Simulation summary

wurtzite Si0.5Ge0.5(11-20) surface in P63mc, hydrogen-terminated film, 7.9 Å thick / r²SCAN / calculated band gap 1.97 eV [measured: Si0.5Ge0.5 (alloy, amorphous): optical gap = 1.45 eV (film, hydrogenated a-Si,Ge:H, about 50 at.% Ge, glow discharge, Tauc plot)]
CoNi2(0001) surface in P-3m1, t_film = 6.0 Å / LDA / calculated band gap 0.00 eV
MoSeTe in P3m1, 2D form, 2-layer slab / HSE06 / calculated band gap 1.17 eV
Sb2Te3 in Pnma / r2SCAN+D3(BJ) (remark: doubtful) / calculated band gap 0.45 eV [measured: Sb2Te3 (phase not stated): band gap = 0.3 eV (approximate value, p-type)]
Pb2SnSe2Te(010) surface in Imm2, t_film = 9.3 Å / GGA-PBE / calculated band gap 0.45 eV
BaCu2As2 in I4/mmm, (101) surface, 3.9 Å film / PBE+D3(BJ) / calculated band gap 0.00 eV
TaP in I41md / HSE06 / calculated band gap 0.00 eV [measured: band gap = 0 eV (metallic, no gap)]
Pd, film with its surfaces parallel to the (001) planes, ~10 Å thick / GGA-PBEsol / calculated band gap 0.00 eV
ZnS, (110) film, about 10 Å thick / HSEsol / calculated band gap 3.57 eV
Na2HgO2(100) surface in I4/mmm, t_film = 6.9 Å / HSE06@PBE / calculated band gap 2.43 eV
ordered Al0.75Ga0.25As in P-43m / PBE+D3 / calculated band gap 1.08 eV [measured: Al0.75Ga0.25As (alloy, F-43m): band gap = 2.0 eV (300 K, indirect, Schottky barrier photoresponse)]
LaYAl2O6 in R32 / GW (G0W0@PBE) / calculated band gap 6.90 eV
Ga2InN3 in P-3m1 / HSE06+D3(BJ) / calculated band gap 1.71 eV
W4Mo3 in I4/mmm, (110) surface, 11.1 Å film / GGA-PBEsol / calculated band gap 0.00 eV
HfWO4(100) surface in P21, t_film = 9.8 Å / HSE06 / calculated band gap 0.86 eV
AgSe in F-43m, (110) surface, 12.4 Å film / GGA-PBEsol / calculated band gap 0.00 eV
TiSnS4(110) surface in Imma, t_film = 10.0 Å / HSE03 / calculated band gap 1.49 eV
ScInGaAlSe6 in R3 / GGA-PBE / calculated band gap 0.82 eV
Li4NH(110) surface in I41/a, t_film = 5.1 Å / HSE06@PBE / calculated band gap 2.64 eV
TiO2(B), (100) surface, t_film = 5.8 Å / LDA / calculated band gap 3.36 eV [measured: TiO2 (TiO2 (B), C2/m): band gap = 3.0 eV (n-type)]
Pd2Ni3(001) surface in Immm, t_film = 13.5 Å / GGA-PBEsol / calculated band gap 0.00 eV
LuInGaAlO6 in Cm / HSE06@PBE / calculated band gap 3.94 eV
ZrGe, film with its surfaces parallel to the (10-10) planes, ~10 Å thick / GGA-PBE / calculated band gap 0.00 eV
Mg2TeS in P4/mmm / GGA-PBEsol / calculated band gap 0.95 eV
SnCSi10 in C222 / GGA-PBEsol (remark: doubtful: the gap is so narrow that the bands may be crossed or inverted) / calculated band gap 0.05 eV
HgLi3(110) surface in Fm-3m, t_film = 6.9 Å / GGA-PBE / calculated band gap 0.00 eV
MoW2S6 in Cm, sheet, 2 layers / PBE+D3(BJ) / calculated band gap 1.30 eV
AuGa2, film with its surfaces parallel to the (111) planes, ca. 14 Å thick, outermost gallium exchanged for antimony / r2SCAN+rVV10 / calculated band gap 0.00 eV
CoP2(010) surface in P21/c, t_film = 11.1 Å / PW91 (remark: doubtful: the gap is so narrow that the bands may be crossed or inverted) / calculated band gap 0.13 eV [measured: bulk CoP2 (P21/c): band gap = 0.34 eV (powder, temperature dependence of resistivity)]
ordered Al0.75Ga0.25P0.875Sb0.125 in Cm / PBE+D3(BJ) / calculated band gap 0.60 eV
MoFeB in P-62m / TPSS / calculated band gap 0.00 eV
ordered FeSn0.5Ge0.5 in P-6m2 / LAK / calculated band gap 0.00 eV